Crystal & Symmetry & System & Functional & Remark & Result & measured \\
\hline
Al$_{2}$SSe$_{2}$ & #44 & neutral S self-interstitial, 45 atoms/cell & CAM-B3LYP & - & calculated width of the largest electronic gap close to E$_{F}$ 5.827 eV; calculated energy gap between occupied and unoccupied states 5.827 eV & - \\
InAl$_{2}$As$_{3}$ & #9 & substitutional Pb on the Al site (site 1 of 2), 1-in-12 replacement & GGA-PBEsol & - & calculated width of the largest electronic gap close to E$_{F}$ 0.538 eV; calculated energy gap between occupied and unoccupied states 0.000 eV & - \\
stannite copper zinc germanium selenide & #121 & substitutional Cr on the Ge site, 1-in-4 replacement & HSEsol & - & calculated width of the largest electronic gap close to E$_{F}$ 0.525 eV; calculated energy gap between occupied and unoccupied states 0.525 eV; net spin magnetisation per cell 2 Bohr magnetons; largest atomic spin magnetic moment 2.756 Bohr magnetons & undoped Cu2ZnGeSe4 (I-4): band gap = 1.38 eV (powder, diffuse reflectance) \\
barium nitride hydride & #164 & substitutional As on the N site, 1-in-9 replacement & GGA-PBEsol & - & calculated width of the largest electronic gap close to E$_{F}$ 1.404 eV; calculated energy gap between occupied and unoccupied states 1.404 eV & - \\
pyrochlore gadolinium stannate & - & substitutional Cl on the O site (next to 4 Gd), 1-in-28 replacement & HSE & doubtful: the k-mesh, or the interpolation on it, may be too coarse & calculated width of the largest electronic gap close to E$_{F}$ 3.874 eV & undoped Gd2Sn2O7 (Fd-3m): band gap = 4.9 eV (experimental value quoted from Pei et al.) \\
LaAlTa$_{2}$O$_{8}$ & #8 & - & GW (G₀W₀@r²SCAN) & - & calculated width of the largest electronic gap close to E$_{F}$ 5.329 eV; calculated energy gap between occupied and unoccupied states 5.329 eV & - \\
Cu2ZnSnS4 & Pmn21 & Ta substituting for Sn, 1 in 4 & HSE & - & calculated width of the largest electronic gap close to E$_{F}$ 0.899 eV; calculated energy gap between occupied and unoccupied states 0.525 eV; net spin magnetisation per cell 1 Bohr magnetons; largest atomic spin magnetic moment 0.562 Bohr magnetons & - \\
ZnAl2SnN4 & Pm & Bi substituting for Sn, 1 in 4 & revM11 & doubtful & calculated width of the largest electronic gap close to E$_{F}$ 5.799 eV & - \\